formula & symmetry & case & method & remark & result & lab value \\
\hline
B$_2$Co$_3$Mn & Fmm2, orthorhombic & - & DFT-PBEsol & doubtful: the cell and its end members may not have kept one structure & ΔH$_{mix}$ relative to Mn$_2$B (I4/mcm) and Co$_2$B (I4/mcm) 12.21 meV per atom & - \\
AgCuHfIn & F-43m, cubic & - & PET-MAD-S 1.6 (machine-learned potential) & without LO-TO splitting & top zone-centre optical mode 158 1/cm & - \\
Na2HfO3 & C2/c & - & DFT-r2SCAN & doubtful: two programs disagree under PBEsol & orientationally averaged effective hole mass (harmonic average) 2.821 mₑ & - \\
LaRu2GeAs & I4mm & - & HISS & without LO-TO splitting & top zone-centre optical mode 294 1/cm & - \\
Hg$_3$Y$_4$Zn & P4/mmm, tetragonal & under an applied pressure of 8 GPa & MACE-MPA-0 (machine-learned potential) & without LO-TO splitting & top zone-centre optical mode 158 1/cm & - \\
Cl$_6$Rb$_2$Se & Fm-3m, cubic & - & DFT-PBEsol & - & lowest zone-center optical phonon frequency (negative if imaginary) 36.41 1/cm; average electronic part of the relative permittivity 3.591; isotropically averaged refractive index n(λ → ∞) 1.895; Δn (n$_e$ − n$_o$) 0.000 & - \\
MnNbO$_7$Sc$_2$ & Cm, monoclinic & - & vdW-DF-cx & doubtful: it includes the strain energy of another functional's geometry & formation energy -2.96 eV per atom & - \\
HfO$_6$Pb$_2$Zr & Imm2, orthorhombic & - & TASK & - & calculated band gap 2.92 eV & - \\
CdHfNa$_2$Se$_2$Te$_2$ & Fmm2, orthorhombic & - & MACE-MPA-0 (machine-learned potential) & - & lowest zone-center optical phonon frequency (negative if imaginary) 35.07 1/cm & - \\
cadmium(II) telluride & P4$_2$/mnm, tetragonal & - & SOGGA11 & - & highest phonon frequency at q = 0 for the cell used in the calculation 140.0 1/cm & - \\
AgCaLaMg & P4mm, tetragonal & - & DFT-r2SCAN & - & c-axis resistivity–mean free path product 38.50 10⁻¹⁶ Ω m² & - \\
CuMo & Pmma, orthorhombic & - & DFT-PBEsol & - & formation energy 0.23 eV per atom & - \\
CuRbTe & P-6m2, hexagonal & - & DFT-PBEsol & - & orientationally averaged effective hole mass (harmonic average) 0.246 mₑ; modulus of rigidity (Hill average) 19.40 GPa; VRH Young's modulus 48.51 GPa; second-order elastic constant C$_{11}$ 84.27 GPa; second-order elastic constant C$_{12}$ 33.54 GPa & - \\
LaPtSn & P-6m2 & -3.6% biaxial strain in the (11-20) plane & PET-MAD-S 1.6 (machine-learned potential) & - & volume per atom 24.6 Å3/atom & unstrained LaPtSn (Pnma): volume 23.63 Å³/atom (diffraction) \\
BaO$_6$RhSi & P312, trigonal & - & DFT-r2SCAN & - & calculated density 4.899 g/cm^3; mean NN distance 1.899 angstrom; unit-cell edge length a 4.958 angstrom; average nearest-neighbor distance at the 6-coordinate Rh site 1.927 angstrom & - \\
GaClBr2 & P1 & - & DD-RSH-CAM+SOC & - & calculated direct band gap 5.163 eV & - \\
Fe$_2$Ga$_3$ & P-3m1, trigonal & - & DFT-PBEsol & without LO-TO splitting & top zone-centre optical mode 301 1/cm & - \\
TiNbAl2 & P4/mmm & - & DFT-PBEsol & without LO-TO splitting & top zone-centre optical mode 327 1/cm & - \\
Cl$_5$Cs$_2$Ga & I4mm, tetragonal & - & DD-r2SCANH & - & calculated direct band gap 7.182 eV & - \\
GeSbScSe$_4$ & R3m, rhombohedral & - & DFT (LDA) & - & second-order elastic constant C$_{33}$ 62.63 GPa; second-order elastic constant C$_{44}$ 38.08 GPa; Hill-averaged Poisson ratio 0.232 & - \\
AlBaHSn & P3m1, trigonal & - & PET-OMat-S+D3(BJ) (machine-learned potential) & - & modulus of rigidity (Hill average) 33.66 GPa; VRH Young's modulus 79.49 GPa; second-order elastic constant C$_{11}$ 107.3 GPa; second-order elastic constant C$_{12}$ 21.81 GPa; second-order elastic constant C$_{13}$ 22.69 GPa; second-order elastic constant C$_{33}$ 49.00 GPa & - \\
orthorhombic Sb2Se3 & Pnma & - & r2SCAN+D3(BJ) & - & lowest zone-center optical phonon frequency (negative if imaginary) 17.65 1/cm & - \\
Mg$_2$Pd$_3$Zn & P4/mmm, tetragonal & - & N12 & - & D(E) averaged from about 0.2 eV below to about 0.2 eV above E$_F$ 0.313 states/eV per atom & - \\
MgCdS2 & R3m & - & DFT-r2SCAN & doubtful & c-axis lattice thermal conductivity at 300 K 9.106 W/mK & - \\
HfPt$_2$S$_3$Se$_3$ & P3m1, trigonal & - & HSE06+D3(BJ) & - & electron effective mass 0.38 mₑ & - \\
magnesium metatitanate & C2/m, monoclinic & - & AM05 & doubtful & electron effective mass 1.55 mₑ & - \\
cubic perovskite Cl$_3$CsYb & Pm-3m, cubic & - & DFT-PBEsol & doubtful & unit-cell edge length a 5.292 angstrom; mean NN distance 2.865 angstrom & a = 5.437 Å \\
LaNiSn & P4/nmm & - & DFT-PBEsol & - & formation energy -0.44 eV per atom & - \\
CdH$_6$IrLi & F-43m, cubic & - & BLYP+D3(BJ)+SOC & - & second-order elastic constant C$_{44}$ 24.45 GPa; Hill-averaged Poisson ratio 0.339; aggregate compressional wave velocity V$_P$ 3.796 km/s; transverse wave speed c$_T$ in a polycrystalline solid 1.872 km/s; elastic Debye temperature θ$_D$ 308.4 K & - \\
AlGaRu & Pmmm, orthorhombic & - & DFT-PBEsol & - & volume per atom 16.5 Å3/atom & - \\
Pb$_4$SSe$_2$Te & P4/mmm, tetragonal & -0.5% isotropic strain within the (001) plane & DFT-PBEsol & - & lowest zone-center optical phonon frequency (negative if imaginary) -31.42 1/cm & - \\
Co$_2$GaGe & Fm-3m, cubic & - & DFT-r2SCAN & - & formation energy -0.08 eV per atom & - \\